First-principles data

Calculations on the (11-20) surface of CaPbTe2 [R-3m] (4.5 Å film) with PBE0@PBE yield a calculated bandgap energy of 3.51 eV.

Calculations on the ordered Ga0.5Al0.5N (100) surface [P-4m2, no. 115] (d_slab = 11.0 Å) with PBE0@PBE yield a calculated smallest direct gap of 4.239 eV.

With PET-OMAD-S+D3(BJ) (machine-learned potential), we obtain for CsPbCl3 [Pnma] a formation enthalpy of -1.64 eV/atom.

With MACE-MPA-0 (machine-learned potential), we obtain for YAl3N4 [Cmmm, no. 65] a V/N of 10.1 Å^3/atom.

Calculations on P-site C in Li4Zn4As3P [P-43m, no. 215] (1/4 substitution) with PBE+D3 (remark: doubtful: it includes the strain energy of another functional's geometry) yield a substitutional energy of 3.12 eV.

With HSE06@PBE, we obtain for a (110) slab of aluminium antimonide (AlSb) (d_slab = 8.8 Å) a calculated bandgap energy of 1.37 eV. As measured, bulk AlSb (F-43m) has a band gap of 1.62 eV (300 K).

With GGA-PBEsol, we obtain for a (010) slab of calcium magnesium silicide (CaMgSi) (~9 Å thick, outermost Mg replaced by Pb) a WF of 3.49 eV.

With PBE0@PBE, we obtain for Te-site Se in ordered Cd0.75Hg0.25Te [P-43m, no. 215] (1/16 substitution) a calculated maximum gap around the Fermi energy of 1.815 eV and a calculated HOMO-LUMO energy gap ΔEHL of 1.815 eV. As measured, Cd0.75Hg0.25Te (alloy, F-43m) has an optical gap of 1.15 eV (film, electrodeposited as x = 0.72, annealed at 300 C with Hg loss, optical absorption).

Calculations on a neutral missing O atom in cadmium metaarsenate (CdAs2O6) [P-31m, no. 162] (27-atom supercell, elemental reference states) with MACE-MPA-0 (machine-learned potential) yield a formation energy of 3.85 eV.

Calculations on the HfVO4 (100) surface [Cmmm, no. 65] (d_slab = 13.1 Å) with GGA-PBEsol (remark: doubtful) yield a WF of 6.09 eV.

With GGA-PBEsol, we obtain for Cd-site La in L12 CdPt3 (1/8 substitution) a lattice parameter a of 4.005 angstrom, an average bond length at the dopant site (12 nearest neighbors) of 2.898 angstrom and a volume change per atom of 1.869 %.

Calculations on Zr2SSe2Te [Pm, no. 6] with PBE+D3(BJ) yield an average interlayer distance d of 6.240 angstrom.

Calculations on a sheet of ZrSnSe4 [P2/m] (2 layers) with vdW-DF-cx yield a WF of 5.91 eV.

Calculations on ScAlInGaO6 [R3, no. 146] with GW (G0W0@PBE) yield a calculated bandgap energy of 4.78 eV.

Calculations on NaCl-type lithium iodide with PBEsol+D3 yield a V/N of 25.3 Å^3/atom. When it is measured, the volume is 27.00 Å³/atom (diffraction).

With HSE06@PBE, we obtain for an atomically thin sheet of InSb3Se2STe3 (remark: doubtful) an ionisation energy of 5.56 eV.

Calculations on the WC-type niobium(III) nitride (11-20) surface (d_slab = 14.8 Å) with GGA-PBEsol yield an electronic density of states near the Fermi level (within about 0.2 eV) of 0.358 states/eV per atom.

With r²SCAN, we obtain for ZrTi3S4O4 [Cm, no. 8] (remark: doubtful: it includes the strain energy of another functional's geometry) a formation enthalpy of -2.34 eV/atom.

With PBEsol+D3(BJ), we obtain for the ordered AlP0.5As0.5 (11-20) surface [R3m, no. 160] (d_slab = 17.7 Å) an ionisation energy of 5.38 eV.

With GGA-PBE, we obtain for the (11-20) surface of 2H-AuAlO2 [P63/mmc] (4.4 Å film) an EA of 4.08 eV.

With PBE+D3(BJ), we obtain for 2H beta-gallium monoselenide a V/N of 24.5 Å^3/atom. Experiment gives it a volume of 24.24 Å³/atom (diffraction).

Calculations on TiSiO4 [Cmmm] with r2SCAN+D3(BJ)-ATM yield a calculated bandgap energy of 1.49 eV.

Calculations on a (110) slab of Ga2Cu (film thickness ~10 Å) with PW91 yield a WF of 4.46 eV.

Calculations on CdZnW2O8 [P2] with MACE-MPA-0 (machine-learned potential) yield an incompressibility of 117 GPa.